Calculated properties

Calculations on rhombohedral YInTeSe (R3m) with r2SCAN+rVV10 yield a cell volume per atom of 30.7 A^3/atom.
With rev-vdW-DF2, we obtain for tetragonal AcSbTe (P4/nmm) a cell volume per atom of 33.6 A^3/atom.
Calculations on LiRu3Al4 (P4/mmm) with r2SCAN yield a cell volume per atom of 13.7 A^3/atom.
Calculations on orthorhombic La3Si3H2 (Cmcm) with r2SCAN+rVV10 yield a cell volume per atom of 19.8 A^3/atom.
With r2SCAN, we obtain for cubic Hg3Ga (Pm-3m) a cell volume per atom of 23.9 A^3/atom.
Calculations on cubic NaPdH (P213) with r2SCAN yield a cell volume per atom of 12.8 A^3/atom.
With r2SCAN, we obtain for orthorhombic strontium zincate (SrZnO2) (Pnma) a cell volume per atom of 13.7 A^3/atom. In the lab, SrZnO2 (Pnma) shows a volume of 13.90 Å³/atom (diffraction).
Calculations on monoclinic YBi2Se4Cl (C2/m) with r2SCAN+rVV10 yield a cell volume per atom of 27.2 A^3/atom.
With HSE06+D3, we obtain for monoclinic SrCaSeS3 (C2) a cell volume per atom of 22.2 A^3/atom.
Calculations on double perovskite NaLa2TaO6 with PBEsol yield a cell volume per atom of 13.7 A^3/atom.
With r2SCAN, we obtain for tetragonal LaNi2 (I41/amd) a cell volume per atom of 19.0 A^3/atom. When LaNi2 (Fd-3m) is measured, the volume is 15.86 Å³/atom (diffraction).
With r2SCAN, we obtain for trigonal CoNiSnSb (P3m1) a cell volume per atom of 16.8 A^3/atom.
With r2SCAN, we obtain for SrOs4Sb12 (Im-3) a cell volume per atom of 24.3 A^3/atom.
Calculations on orthorhombic aluminum oxide bromide (AlOBr) (Iba2) with r2SCAN+rVV10 yield a cell volume per atom of 19.9 A^3/atom.
With r2SCAN, we obtain for cubic perovskite RbMgF3 (Pm-3m) a cell volume per atom of 13.4 A^3/atom.
With r2SCAN, we obtain for tetragonal LiMgSb (P4/nmm) a cell volume per atom of 24.4 A^3/atom.
With r2SCAN, we obtain for cubic Li3In (Fm-3m) a cell volume per atom of 18.3 A^3/atom.
With r2SCAN, we obtain for tetragonal ZnGa2TiN4 (I-42m) a cell volume per atom of 11.7 A^3/atom.
Calculations on tetragonal La2ZnO4 (I4/mmm) with r2SCAN+rVV10 yield a cell volume per atom of 14.5 A^3/atom.
Calculations on KCrF3 (I4/mcm) with r2SCAN+rVV10 yield a cell volume per atom of 14.3 A^3/atom. Experiment gives KCrF3 (I4/mcm) a volume of 14.69 Å³/atom (diffraction).
With r2SCAN+rVV10, we obtain for orthorhombic lutetium sesquitelluride (Lu2Te3) (Fddd) a cell volume per atom of 32.5 A^3/atom.
With r2SCAN, we obtain for trigonal Li2Mg4S5 (P-3m1) a cell volume per atom of 16.9 A^3/atom.
With r2SCAN+rVV10, we obtain for Cd2Cl3 (C2/m) a cell volume per atom of 27.7 A^3/atom.
Calculations on tetragonal K2MnSbCl (P4/nmm) with r2SCAN+rVV10 yield a cell volume per atom of 30.3 A^3/atom.